Computed values

Formula; Space group; System; observed; Method; Remark; Result
tetragonal Co₃BeGa₂; P4/mmm, no. 123; -; -; r²SCAN; -; formation enthalpy -0.2 eV/atom
tetragonal LiCoGaH₅; P4/nmm, no. 129; -; -; HSE06; -; calculated smallest valence-to-conduction band separation at the same k-point 0.12 eV
CsNaSn2; I41/acd; -; -; r²SCAN; -; "crystal density 3.50 g/cm3; decomposition energy (negative if stable) 47 meV atom⁻¹; cohesive energy per atom 2.38 eV/atom"
tetragonal Gd₂Mg₃Ru; P4/mmm, no. 123; -; -; r²SCAN; the magnetic order is undecided; net spin moment 0.0 Bohr magnetons per atom
cubic TlCr₂O₄; Fd-3m, no. 227; -; -; r2SCAN+U; the magnetic order is undecided; "max. atomic moment 2.54 μB; saturation magnetic polarisation Js 0.00 T; Fermi-level spin polarization magnitude 0.0 %; FM stabilisation energy against the most favourable competing order -3 meV per magnetic atom"
orthorhombic Lu₂ZnZrO₆; Cmc2₁, no. 36; -; -; HSE06; -; net spin moment 0.0 Bohr magnetons per atom
tetragonal VReRuP; I-4, no. 82; -; -; r²SCAN; -; "crystal density 11.70 g/cm3; decomposition energy (negative if stable) 102 meV atom⁻¹; cohesive energy per atom 5.97 eV/atom; total density of states (TDOS) at EF 0.74 per eV per atom"
orthorhombic InSBr; Pmn2₁, no. 31; -; -; r²SCAN; -; electronic part of the relative permittivity at the r²SCAN level 4.23
hexagonal Ca(OH)Br; P6₃mc, no. 186; -; -; r2SCAN+rVV10; -; net spin moment 0.0 Bohr magnetons per atom
LiGe2N3; Cmc21; -; band gap = 4.16 eV; DD-r2SCANH with spin-orbit coupling; -; calculated band-gap energy 5.1 eV
rhombohedral Na₂Ba(CO₃)₂; R-3, no. 148; -; -; r2SCAN+rVV10; -; net spin moment 0.0 Bohr magnetons per atom
orthorhombic NpCoGe; Pnma, no. 62; -; -; r²SCAN; -; volume per atom 18 Å3/atom
tetragonal Tl₂NiF₄; I4/mmm, no. 139; -; -; r2SCAN+U; -; volume per atom 16 Å3/atom
hexagonal SiB₄CO₆; P6₃mc, no. 186; -; -; r²SCAN; -; volume per atom 7 Å3/atom
monoclinic RbNaBe₂F₆; P2₁, no. 4; -; -; TASK; -; calculated difference between the minimum direct gap and the fundamental gap with the TASK functional 0.00 eV
NaCuFe2O4; P21; transition: Néel; -; PBE force theorem, mean field; -; T_N (MFA, magnetic force theorem) 2294 K
rhombohedral Li₂NiMn₃O₈; R-3m, no. 166; -; LiNi0.5Mn1.5O4 (cation-ordered cubic spinel, P4332): saturation moment per atom = 0.4571 μB (powder, 2 K, VSM magnetization isotherm); r²SCAN; -; net spin moment 0.5 Bohr magnetons per atom
trigonal Ba₃SrBi₂O₉; P-3m1, no. 164; -; -; r²SCAN; -; volume per atom 17 Å3/atom
La2Os2I; P63/mmc; -; -; r2SCAN+rVV10; -; net spin moment 0.0 Bohr magnetons per atom
Cs4Ni3AlO8; P-4; -; -; r²SCAN; -; "max. atomic moment 1.77 μB; saturation magnetic polarisation Js 0.00 T; FM stabilisation energy against the most favourable competing order -240 meV per magnetic atom"
rhombohedral GeAs₂Te₄; R-3m, no. 166; -; -; r2SCAN+rVV10; -; area-normalized exfoliation energy 21.0 meV/Å^2
monoclinic MoNiAs₂; P2₁/m, no. 11; -; -; GGA-PBE; -; formation enthalpy -0.3 eV/atom
cubic perovskite CsMgCl3; Pm-3m; -; -; r2SCAN+rVV10; -; net spin moment 0.0 Bohr magnetons per atom
tetragonal Pb₂Cl₃F; P4₂/mcm, no. 132; -; -; HSE06; -; calculated band-gap energy 4.2 eV
MgTa2Co3Sb3; P3m1; -; -; GGA-PBE; -; calculated band-gap energy 0.0 eV
cubic CaSiF₆; Fm-3m, no. 225; -; -; r²SCAN; -; "shear modulus μ 29 GPa; Young's modulus (Y) 76 GPa"
orthorhombic LuPt₂Ga; Cmcm, no. 63; -; -; r²SCAN; -; net spin moment 0.0 Bohr magnetons per atom
CuMo₆Se₈ Chevrel phase; -; -; -; r²SCAN; -; formation enthalpy -0.5 eV/atom
orthorhombic CsCu₂Se₃; Cmcm, no. 63; -; -; r²SCAN; -; "crystal density 5.12 g/cm3; cohesive energy per atom 3.22 eV/atom; total density of states (TDOS) at EF 0.365 per eV per atom"
NaCl-type MnN; -; -; MnN (θ, tetragonally distorted rocksalt, I4/mmm): ordered moment = 3.3 μB (for Mn, 298 K, neutron powder diffraction); r2SCAN+rVV10; -; "max. atomic moment 3.28 μB; saturation magnetic polarisation Js 0.00 T; Fermi-level spin polarization magnitude 0.0 %; FM stabilisation energy against the most favourable competing order -122.4 meV per magnetic atom"
tetragonal CdPtCl₄; P-42c, no. 112; -; -; r²SCAN; -; net spin moment 0.0 Bohr magnetons per atom
Fe2TiSi; Fm-3m; -; -; r²SCAN; -; "crystal density 6.93 g/cm3; decomposition energy (negative if stable) -39 meV atom⁻¹; cohesive energy per atom 5.20 eV/atom"